First-principles data

| Compound | Symmetry | Case | Functional | Remark | Result | observed |
|---|---|---|---|---|---|---|
| Y4Ir3Au | P4/mmm | +3% uniaxial strain along [100], other dimensions held | PBEsol | doubtful | DOS within ~0.2 eV of E_F 0.476 states/eV per atom | - |
| Mn3P | I-4 | +0.8% uniaxial strain along [001] | HSE06 | - | DOS within ~0.4 eV of E_F 0.343 states/eV per atom; spin polarization near the Fermi level -7.27 %; maximum atom-resolved spin moment 3.285 μ_B | - |
| CoAsO4 | C2/m | - | vdW-DF2 | doubtful | electron effective mass m* 1.04 m0 | - |
| ordered Ba1.5Sr0.5RhO4 | P-3m1 | - | MS-PBEl | - | magnetization M 0.1 μB per atom | - |
| RhSi2 | Fm-3m | on the lattice of RhGe2 | r2SCAN | - | calculated E_gap 0.0 eV | - |
| Fe3B (triiron boride) | I-42m | -3.6% biaxial strain in the (100) plane | PBEsol+DMFT | - | max. long-lived d moment (PM state) 0.928 μ_B; maximum short-time (τ = 0) d-shell moment 1.960 μ_B; mass enhancement m*/m 2.067 | - |
| MoNi3 | R-3m | - | r2SCAN | - | cell volume per atom 12 Å3/atom | MoNi3 (Pmmn): volume 11.90 Å³/atom (diffraction) |
| GaCoF6 | R-3 | +1.5% uniaxial strain along [0001] | LDA+U | - | magnetization M 0.5 μB per atom | - |
| Sc4SnSe3 | Cmmm | - | optB88-vdW | - | DOS within ~0.2 eV of E_F 0.495 states/eV per atom | - |
| kesterite-type ZnCu2GeSe4 | - | - | r2SCAN | - | median energy of optical transitions 3.231 eV | - |
| SiTe (silicon monotelluride) | C2 | +0.5% uniaxial strain along [100] | HISS | - | calculated min. direct gap 1.295 eV | - |
| TiRu6Ge6 | P6/mmm | on the lattice of TiCo6Ge6 | r²SCAN+rVV10 | - | magnetization M 0.1 μB per atom | - |
| NiSe2 (nickel diselenide) | Pbca | - | rVV10 | - | cell volume per atom 18 Å3/atom | NiSe2 (Pa-3): volume 17.65 Å³/atom (diffraction) |
| Sr5Ca | P4/mmm | - | PBEsol | - | bulk modulus K 13 GPa | - |
| Fe2Cr3O12 | P21/c | - | r2SCAN | not the ground state | average nearest-neighbor distance at the 4-coordinate Cr site 1.640 Å | - |
| AlB2N2As | P3m1 | - | PET-MAD-S 1.6 (machine-learned potential) | - | lowest Γ-point phonon frequency excluding acoustic modes (imaginary reported as negative) 168.3 cm⁻¹ | - |